Simulation summary

| compound | space group | case | experimental value | method | remark | atomic volume [Å³ per atom] |
|---|---|---|---|---|---|---|
| MgYAg2 | P4/mmm, tetragonal | - | - | PBEsol | - | 20 |
| CrVO4-type gallium phosphate | Cmcm, orthorhombic | - | GaPO4 (P3121): volume = 12.60 Å³/atom (173 K, diffraction) | MS1 | - | 11 |
| V2N | P42/mnm | - | - | PBEsol | - | 10 |
| Cd2FeHgTe4 | Pmm2, orthorhombic | +1.5% [010] uniaxial strain | - | HISS | - | 34 |
| Ca2FeNi3P4 | P-4m2, tetragonal | - | - | PBEsol | not the ground state | 14 |
| VTi5C6 | C2/m, monoclinic | -0.75% (100) biaxial strain | - | PBEsol | - | 10 |
| marcasite iron disulfide | Pnnm, orthorhombic | +1.2% [010] uniaxial strain | unstrained FeS2 (Pnnm): volume = 13.61 Å³/atom (diffraction) | r²SCAN | - | 14 |
| diniobium nitride | P42/mnm, tetragonal | - | - | PBEsol | - | 13 |
| Hg3ZrSe2Br6 | P21/c, monoclinic | - | volume = 29.88 Å³/atom (diffraction) | HSE06 | - | 32 |
| Hf3Zr2SSe9 | P3m1, trigonal | - | - | rev-vdW-DF2 | - | 25 |
| LaPd2Al2 | P4/nmm, tetragonal | +0.5% (001) biaxial strain | - | PET-OMAD-S (machine-learned potential) | - | 19 |
| Al2TeS | P4/mmm, tetragonal | - | - | PBEsol | - | 21 |
| In2AlP2As | P3m1, trigonal | -0.8% (0001) biaxial strain | - | r²SCAN | - | 24 |
| TaV3Pt4 | Pmm2, orthorhombic | - | - | MS0 | - | 15 |
| MnNi4Ge6 | I-42m, tetragonal | - | - | HSE06 | - | 15 |
| cubic Laves phase YCo2 | Fd-3m, cubic | -1.6% (111) biaxial strain | unstrained YCo2 (Fd-3m): volume = 15.65 Å³/atom (diffraction) | MACE-MPA-0 (machine-learned potential) | - | 15 |
| YSeCl | Pmmn | - | - | MACE-MPA-0+D3(BJ) (machine-learned potential) | - | 28 |
| Ta5Ti3 | Im-3m, cubic | - | - | r²SCAN+D3(BJ)+SOC | - | 17 |
| InGaAl4Sb4P2 | Cm | - | - | r²SCAN | - | 27 |
| Mg4CdHgZn2Se8 | Pm, monoclinic | - | - | PET-MAD-S 1.6 (machine-learned potential) | - | 26 |
| Ni3Pt4Cu | P4/mmm, tetragonal | - | - | CHGNet 0.3.0 (machine-learned potential) | - | 13 |
| Ti8C2N3 | C2/m, monoclinic | at 12 GPa | - | GFN1-xTB (tight binding) | - | 11 |
| ZrTi5S8 | Cmmm, orthorhombic | +3% [001] uniaxial strain | - | MACE-MPA-0 (machine-learned potential) | - | 17 |
| La4IrRh3Au2 | Cm, monoclinic | - | - | HSE06 | - | 23 |